compound  symmetry  system  functional  remark  result  lab value
ZrN  #189  +2.4% (0001) biaxial strain  DFT-PBEsol  -  average volume per atom 13.4 Å3/atom  unstrained ZrN (Fm-3m): volume = 11.99 Å³/atom (diffraction)
ZnPt$_2$Sc  #69  -  DFT-r2SCAN  -  average volume per atom 15.6 Å3/atom  -
CuRu$_2$Ta  #119  -  rev-vdW-DF2  -  DOS within ~0.2 eV of E$_F$ 1.275 states/eV per atom; Fermi-surface average of v$_F$ 2.158 10⁵ m/s  -
Sn$_4$Mn$_4$In$_3$Li  #107  -  MACE-MPA-0 (machine-learned potential)  -  elastic Debye temperature θ$_D$ 193.6 K  -
CuLaO$_3$  #167  +2.4% uniaxial deformation along [0001]  DFT-r2SCAN  -  average volume per atom 11.6 Å3/atom  unstrained CuLaO3 (R-3c): volume = 11.54 Å³/atom (diffraction)
PtTa  #51  -  DFT-r2SCAN  doubtful: the average over energy may be far from the value at the Fermi level itself, and can even change the other way  DOS within ~0.2 eV of E$_F$ 0.772 states/eV per atom  -
tetragonal ZrO$_2$  -  ε = +3% along [100], all other strain components zero  DFT-r2SCAN  -  average distance from each atom to its closest neighbor 2.085 Å; minimum distance from Zr to its nearest neighbors 2.075 Å; longest center-to-vertex distance in the Zr coordination polyhedron 2.105 Å  -
MgGeN$_2$  #166  +1% uniaxial deformation along [11$\bar{2}$0]  DFT-r2SCAN  -  calculated energy band gap 2.89 eV  MgGeN2 (Pna21): band gap = 4.28 eV (film, optical transmittance)
ZrAgSe$_2$  #164  -  DFT-PBEsol  -  K$_0$ 88 GPa  -
CuTaHf$_2$  #123  -  DFT-PBEsol  -  resistivity–mean free path product in the basal plane 8.335 10⁻¹⁶ Ω m²; ρλ product along [001] 17.69 10⁻¹⁶ Ω m²  -
HfZrV10  C2/m  +1.6% biaxial strain in the (001) plane, other dimensions held  DFT-r2SCAN  without LO-TO splitting  highest optical phonon frequency at Γ 262 cm^-1  -
Ta2VSi2Ge  Cmmm  -  N12  -  DOS within ~0.2 eV of E$_F$ 0.559 states/eV per atom  -
Al$_3$BN$_4$  #160  -  DFT-r2SCAN  -  average volume per atom 9.3 Å3/atom  -
ordered Cs$_2$NaP$_{0.5}$As$_{0.5}$  #187  -  DFT (LDA)  -  ΔE$_f$ -0.37 eV per atom  -
ordered Hg$_{0.75}$Zn$_{0.25}$Se$_{0.25}$Te$_{0.75}$  #8  -  HSEsol  -  calculated minimum direct energy gap 0.159 eV  -
PdPtCa$_4$  #12  -  DFT-r2SCAN  -  ΔE$_f$ -0.54 eV per atom  -
MgTiCuZn  F-43m  +3% biaxial strain in the (110) plane  DFT-PBEsol  -  DOS within ~0.2 eV of E$_F$ 0.546 states/eV per atom; Fermi-surface average of v$_F$ 4.048 10⁵ m/s; E$_{strain}$ 17.17 meV per atom; average in-plane normal stress (+ tensile, − compressive) 5.743 GPa  -
ordered In$_{0.5}$Ga$_{0.25}$Al$_{0.25}$P  #82  -  DFT-r2SCAN  -  calculated energy band gap 1.93 eV  In0.5Ga0.25Al0.25P (alloy, F-43m): band gap = 2.25 eV (disordered alloy, at direct-indirect crossover composition)
CuAuZn$_4$  #123  -  DFT-r2SCAN  -  DOS within ~0.2 eV of E$_F$ 0.222 states/eV per atom; unscreened plasma energy averaged over polarisation directions 8.027 eV; free-carrier plasma energy in the ab plane 8.672 eV; intraband plasma energy for polarisation parallel to the c axis 6.547 eV; ρ$_{0λ}$ averaged over transport directions 10.45 10⁻¹⁶ Ω m²; resistivity–mean free path product in the basal plane 9.074 10⁻¹⁶ Ω m²  -
NaTe  #12  -  DFT-HSE06  -  D$_{calc}$ 4.065 g/cm³; average distance from each atom to its closest neighbor 2.991 Å; cell parameter a 6.619 Å; unit-cell parameter b 6.380 Å; cell length c 6.501 Å; cell angle beta (conventional cell) 116.3 deg  -
Sr2Ca2Zn2P2BiSb  Cm  -  DFT-PBEsol  -  modulus of rigidity (Hill average) 26.86 GPa; isotropic Young's modulus in the Voigt–Reuss–Hill (VRH) scheme 66.91 GPa; Poisson's ratio (Hill) 0.246; speed of sound (longitudinal, polycrystalline) 3.995 km/s; shear sound speed (polycrystalline) 2.320 km/s; elastic Debye temperature θ$_D$ 259.0 K  -
MnRhPtGa  F-43m  -  PBEsol+DMFT  -  maximum dynamically screened moment of a d shell in the paramagnetic state 3.916 Bohr magnetons; largest instantaneous d-shell moment m$_{inst}$ 4.020 Bohr magnetons  -
RbLiBr2  R-3m  -  DFT-r2SCAN  -  ΔE$_f$ -1.88 eV per atom  -
ZnAgPdPt  #47  -  DFT-PBEsol  -  DOS within ~0.2 eV of E$_F$ 0.415 states/eV per atom; Fermi-surface average of v$_F$ 6.330 10⁵ m/s; modulus of rigidity (Hill average) 54.69 GPa; isotropic Young's modulus in the Voigt–Reuss–Hill (VRH) scheme 148.9 GPa; unscreened plasma energy averaged over polarisation directions 6.458 eV; ρ$_{0λ}$ averaged over transport directions 9.823 10⁻¹⁶ Ω m²  -